Simulation summary

1. SrPbY4O8 in Amm2: PBE crystal density 6.007 g/cm3, ⟨dNN⟩ 2.287 Å, length of lattice vector a 11.27 Å, cell parameter along the b axis 3.402 Å, c 11.22 Å, mean bond length between the Y site and its 6 nearest neighbours 2.314 Å
2. Mn2FePtNi4 in No. 25, (010) in-plane biaxial strain of -3%: r2SCAN density of states N(E) averaged over approximately EF ± 0.2 eV 0.591 states/eV per atom, spin polarisation near the Fermi level -36.33 %, highest spin moment of any atom 3.561 μB
3. LiPtAuGa in F-43m: LDA E_form -0.49 eV/atom
4. 2H-CaGe2, (0001) in-plane biaxial strain of +2%: PBEsol average volume per atom 23.7 Å^3/atom
5. Na2AgMnF6 in Fm-3m: MACE-MPA-0 (machine-learned potential) average volume per atom 15.8 Å^3/atom
6. ordered Al0.5Ga0.5As in No. 123: PBEsol crystal density 5.571 g/cm3, ⟨dNN⟩ 2.634 Å, length of lattice vector a 3.725 Å, c 5.296 Å, mean bond length between the As site and its 6 nearest neighbours 2.639 Å
7. ordered W0.5Mo0.5N in No. 164, (0001) in-plane biaxial strain of +1%: PET-OMat-S (machine-learned potential) average volume per atom 10.3 Å^3/atom
8. Mn2FeCo in No. 47, (001) in-plane biaxial strain of +1%: PBE density of states N(E) averaged over approximately EF ± 0.2 eV 1.232 states/eV per atom, mean carrier speed at the Fermi energy 2.250 10⁵ m/s, spin polarisation near the Fermi level 47.95 %, highest spin moment of any atom 2.265 μB
9. BaFeO3 in No. 221, ferromagnetic (001) planes stacked antiferromagnetically: PBEsol length of lattice vector a 3.889 Å, crystal density 6.809 g/cm3, ⟨dNN⟩ 2.100 Å; vs lab value: BaFeO3 (cubic perovskite, Pm-3m): a = 3.97 Å (powder); BaFeO3 (perovskite type): density = 6.303 g/cm³ (X-ray cell volume)
10. ZnTe in No. 156: revPBE hole effective mass (harmonic mean over directions) 0.211 m0; vs lab value: ZnTe (zincblende, F-43m): hole mass = 0.6 m_e
11. Li2BiSbO6 in No. 83: r2SCAN crystal density 6.131 g/cm3, ⟨dNN⟩ 2.063 Å, length of lattice vector a 5.460 Å, c 4.003 Å, mean bond length between the Sb site and its 6 nearest neighbours 1.981 Å
12. CuTa in No. 63: PET-MAD-S 1.6 (machine-learned potential) (remark: doubtful: it relaxed to a cell whose proportions differ from the given one's by over 8%) min. optical phonon freq. at Γ (imag. as negative) 105.6 1/cm
13. CdAl2SnO6 in No. 164, (0001) in-plane biaxial strain of +1.5%: r²SCAN+D3(BJ) (remark: doubtful: two programs disagree under rev-vdW-DF2) c 12.81 Å
14. ordered W0.75Mo0.25S2 in No. 25: TPSS calculated E_gap 0.81 eV; vs lab value: W0.75Mo0.25S2 (alloy, P63/mmc): band gap = 2.27 eV (1 layer, 300 K, scanning tunnelling spectroscopy)
15. Rh3Si2 in P-3m1: PBEsol average volume per atom 13.7 Å^3/atom
16. PbSiAs2 in R3m: rev-vdW-DF2 (remark: doubtful: the cell is unstable against strain in DFT) elastic stiffness c11 54.90 GPa, elastic stiffness c12 13.22 GPa, elastic stiffness c13 5.24 GPa, elastic stiffness c33 31.40 GPa, elastic stiffness c44 -6.36 GPa
17. Zn2As2O7 in No. 12, (010) in-plane biaxial strain of -2%: r2SCAN longest O bond length in the first coordination shell 1.711 Å, out-of-plane strain normal to (010) 2.523 %
18. HfZrTiSiO8 in No. 119, (001) in-plane biaxial strain of +0.8%: PBE calculated E_gap 3.66 eV
19. Sc2AlN3 in No. 164: PBE elastic stiffness c33 463.5 GPa, elastic stiffness c44 133.5 GPa, Poisson's ratio (Hill) 0.222, polycrystalline longitudinal sound velocity 9.817 km/s, vt (polycrystal) 5.866 km/s, θD^el 882.2 K
20. MgCu3O4 in No. 156: BLYP calculated E_gap 0.00 eV
21. antiperovskite Li3OCl, (111) in-plane biaxial strain of +0.75%: PBEsol (remark: without LO-TO splitting) highest-frequency Γ mode without LO–TO splitting 555 1/cm
22. In in No. 141: MACE-MPA-0 (machine-learned potential) average volume per atom 28.2 Å^3/atom; vs lab value: In (I4/mmm): volume = 25.49 Å³/atom (diffraction)
23. GaS in R-3m, -2.4% biaxial strain in the (0001) plane: PBE calculated E_gap 1.68 eV; vs lab value: GaS (3-layer polytype, R-3m): band gap = 2.55 eV (film, room-temperature photoluminescence)
24. Fe5B2Si in No. 140, (001) in-plane biaxial strain of -0.8%: PBE average volume per atom 9.7 Å^3/atom